As measured, Mg0.5Zn0.5O (alloy) has a band gap of 4.5 eV (film). At the GGA-PBE level, trigonal ordered Mg₀.₅Zn₀.₅O (P3m1) (-0.5% strain applied along the [1-100] axis) shows a calculated electronic band gap of 1.71 eV. According to HSE06@PBE, hexagonal S1 Se2 Sr3 (P-6m2) has a calculated electronic band gap of 3.15 eV. When Cs1 F1 (Fm-3m) is measured, the band gap is 10.0 eV. According to GW (G0W0@LDA), cubic Cs1 F1 (F-43m) has a calculated electronic band gap of 7.83 eV. According to GGA-PBE, trigonal Al1 As1 In2 P2 (P3m1) has a calculated electronic band gap of 0.82 eV. According to GGA-PBEsol, Hf2Si2PI (P4mm) (+2% uniaxial strain along [001]) has a calculated electronic band gap of 0.00 eV. In experiments on Ti0.5Hf0.5O2 (orthorhombic, Pbcn), the optical gap is 3.42 eV (film, annealed, indirect allowed transition, XPS Hf:Ti 0.38:0.62, optical absorption). According to GGA-PBEsol, orthorhombic ordered Ti₀.₅Hf₀.₅O₂ (Cmmm) (biaxial ε_∥ = -1.6%, (001) plane) has a calculated electronic band gap of 2.22 eV. According to HSE06@PBE, monoclinic Al1 B1 N2 (C2/m) has a calculated electronic band gap of 4.29 eV. At the GGA-PBEsol level, tetragonal Hf1 N5 Nb2 Ta2 (I4mm) (I4mm atomic arrangement with 40% mixed pairs) shows a calculated electronic band gap of 0.00 eV. According to HSE06, cubic ordered Sr₀.₅Ca₀.₅TiO₃ (Fm-3m) has a calculated electronic band gap of 3.37 eV. Experiment gives MoS1.5Se0.5 (alloy, P63/mmc) an optical gap of 1.79 eV (1 layer, photoluminescence). At the GW (G0W0@LDA) level, trigonal ordered MoS₁.₅Se₀.₅ (P3m1) (biaxial ε_∥ = -1.5%, (0001) plane) (remark: doubtful) shows a calculated electronic band gap of 1.29 eV. In the lab, Ga1 N1 (phase not stated) shows a band gap of 3.4 eV (direct, approximate). According to HSE06@PBE, hexagonal Ga1 N1 (P6₃/mmc) has a calculated electronic band gap of 2.49 eV. At the WC level, monoclinic Ni1 Pd1 Si2 (P2₁/m) (biaxial ε_∥ = +2%, (001) plane) shows a calculated electronic band gap of 0.00 eV. According to r²SCAN, Ga2SeS (P-6m2) has a calculated electronic band gap of 1.56 eV. According to HSE06, monoclinic ordered W₀.₅Mo₀.₅O₃ (P2₁/m) has a calculated electronic band gap of 2.28 eV. At the GW (G0W0@PBE) level, monoclinic Pd1 S4 Zr1 (P2/m) shows a calculated electronic band gap of 0.70 eV. At the GGA-PBE level, rhombohedral Al1 Se3 Y1 (R32) shows a calculated electronic band gap of 1.09 eV.